First-principles data

formula, space group, system, experiment, method, remark, result
LiScS2, R-3m, -3% biaxial strain in the (0001) plane, -, PET-OMAD-S+D3(BJ) (machine-learned potential), -, softest optical mode frequency at q = 0 (negative if unstable) 223.6 cm^-1
silicon(IV) oxide, P6222, -, SiO2 (phase not stated): band gap 9.0 eV (300 K), PBE0, -, theoretical bandgap energy 8.17 eV
SrGa2H2, P-3m1, -, volume 15.71 Å³/atom (diffraction), DFT-r2SCAN, -, atomic volume 15.7 Å³ per atom
Na4Cl3Br, I4/mmm, +1.5% biaxial strain in the (100) plane, -, HSE06@PBE, -, theoretical bandgap energy 5.82 eV
Mo2Re2S5Se3, Pm, -0.8% uniaxial strain along [010], -, PBE+D3(BJ), -, atomic volume 17.8 Å³ per atom
PbSn3O4H6, Fm-3m, at 12 GPa, -, DFT-PBEsol, -, atomic volume 9.9 Å³ per atom
SiGe5N8, Pm, +1.5% biaxial strain in the (001) plane, -, DFT-PBEsol, -, electron effective mass m* 0.28 m_e
cesium triiodogermanate, Pm-3m, on the lattice of CsSnI3, "unstrained CsGeI3 (R3m): band gap 1.74 eV (300 K, band-edge photoluminescence peak)", AM05, -, theoretical bandgap energy 0.93 eV
MgSnSiO5, Amm2, -, -, DFT-r2SCAN, doubtful, mh* (harmonic average over directions) 2.704 m_e
ZrWSn2Se4S4, C2/m, -, -, MS2, -, theoretical bandgap energy 0.00 eV
InGa3N3Sb, P3m1, -0.8% biaxial strain in the (0001) plane, -, GFN1-xTB (tight binding), -, energy relative to the unstrained structure 1.069 meV per atom; half-trace of the in-plane stress tensor (compression negative) -1.625 GPa
YbSi, Cmcm, -, -, DFT-PBEsol, without LO-TO splitting, top zone-centre optical mode 395 cm^-1
Zn2STe, P3m1, P3m1 order with 38% unlike pairs, -, PET-MAD-S 1.6 (machine-learned potential), -, E_form -0.73 eV atom⁻¹
NaGaTe2, I4/mcm, -, -, DFT (LDA), doubtful, C44 11.81 GPa; Poisson's ratio (Voigt–Reuss–Hill average) 0.352
NaYbS2, R-3m, on the lattice of NaYbSe2, -, HSEsol, 4f levels left out, theoretical Eg^dir 4.090 eV
HfZr3O8, Amm2, -, -, TPSS, -, theoretical bandgap energy 4.36 eV